Simulation summary

With DFT (r2SCAN), we obtain for NaCl-type YAs an atomic volume of 25 Å³/atom. Measurements on it find a volume of 24.21 Å³/atom (diffraction). Calculations on monoclinic NaAgFe2S4 [Pc] with hybrid DFT (HSE06) yield a calculated minimum vertical gap between the valence and conduction bands of 2.20 eV, a mass per unit volume of 3.42 g cm⁻³ and a formation energy with respect to competing phases of 6 meV atom⁻¹. Calculations on tetragonal La2O3 [P42/nmc] with the learned potential PET-MAD, at its own relaxed structure and not DFT's yield an equilibrium volume predicted by a machine-learned interatomic potential of 18.24 Å³/atom, a formation energy ΔEf with structures relaxed and evaluated by a machine-learned interatomic potential of -3.613 eV/atom and a formation energy with respect to competing phases, with relaxations and energies from the same ML interatomic potential of 75 meV atom⁻¹. Experiment gives La2O3 (A-type, P-3m1) a formation enthalpy of -1794 kJ/mol. Experiment gives La2O3 (Ia-3) a volume of 18.62 Å³/atom (diffraction). With r2SCAN+U, we obtain for sarcopside-type Ni3(PO4)2 [P21/c] a mass per unit volume of 4.38 g cm⁻³ and a formation energy with respect to competing phases of -31 meV atom⁻¹. Calculations on an orthorhombic MgCrC(100) slab [Pbcm] with DFT (r2SCAN) yield a surface energy γ of 1.1 J/m^2. Calculations on TaMo4C [P4/nmm] with DFT (r2SCAN) yield a heat of formation of -0.2 eV/atom. Calculations on orthorhombic TaNi2Te2 [Pnma] with DFT (r2SCAN) yield an intrinsic resistivity at 300 K of 60 micro-ohm cm. With DFT (r2SCAN), we obtain for L12 Ni3Al a max. atomic moment of 0.36 μB, a saturation magnetic polarisation Js of 0.24 T, an abs(P(EF)) of 60 % and an energy by which FM order is favored over the best competing order of 27 meV per magnetic atom. When Ni3Al (Pm-3m) is measured, the ordered moment is 0.075 μB (cubic Cu3Au type (L1_2), for Ni, magnetisation) and the saturation moment per atom is 0.0575 μB (L12). Calculations on β-Cr2P2O7 with r2SCAN+U yield a G of 46 GPa and an E-modulus of 118 GPa. With DFT (r2SCAN), we obtain for rhombohedral Ga6AlAs7 [R3] a magnetization M of 0.0 μB/atom. Calculations on hexagonal Cu3MnRh4O9 [P-6m2] with r2SCAN+U yield a G of 49 GPa and an E-modulus of 135 GPa. Calculations on hexagonal Sr2RuNbO6 [P63/mmc] with r2SCAN+DMFT at 600 K, paramagnetic yield a largest equal-time local moment ⟨m_z²⟩^(1/2) from dynamical mean-field theory (DMFT) of 1.25 μB and a largest PM-state long-lived site magnetic moment along one axis calculated with DMFT of 0.00 μB. Calculations on rhombohedral ZrTi2Nb2N5 [R-3m] with DFT (r2SCAN) yield a heat of formation of -1.6 eV/atom. With r2SCAN+rVV10, we obtain for orthorhombic ZrC2N4 [Aea2] an atomic volume of 9 Å³/atom. With DFT (r2SCAN), we obtain for monoclinic Ca3Ga3As4 [P21/m] a heat of formation of -0.9 eV/atom. Calculations on trigonal Pr5GdO8 [P3m1] with DFT (r2SCAN) yield an atomic volume of 17 Å³/atom.